Simulation summary

HSE06 gives Rb3LaF6 in P-31c a computed direct band gap of 7.89 eV.

HSE06 predicts that Al2VO4(PO4) in C2 has a computed direct band gap of 5.44 eV and a ρ of 2.06 g/cm³.

HSE06 gives NaBiO$_{2}$ in C2/c, no. 15 a computed direct band gap of 2.19 eV, a ρ of 6.91 g/cm³ and a ΔE vs. competing phases of -5 meV per atom.

Experiment gives LiBO2 (P21/c) an optical gap of 7.56 eV (vacuum-UV transmission cutoff). r2SCAN gives gamma-lithium metaborate a computed direct band gap of 8.27 eV.

r2SCAN+U predicts that NiFeIO$_{6}$ in P4$_{2}$nm, no. 102 has a computed direct band gap of 1.90 eV.

r2SCANh predicts that Bi$_{3}$CuO$_{4}$Br$_{2}$ in Amm2, no. 38 has a computed direct band gap of 0.76 eV and a ρ of 7.91 g/cm³.

Measurements on BaCO3 (Pnma) find a density of 4.3 g/cm³ (288 K). PBE0 gives BaCO3 in R-3c a computed direct band gap of 6.75 eV, a ρ of 3.84 g/cm³ and a ΔE vs. competing phases of 54 meV per atom.

r2SCAN+rVV10 gives Li3MgMn2N3 in Imm2 a computed direct band gap of 1.10 eV.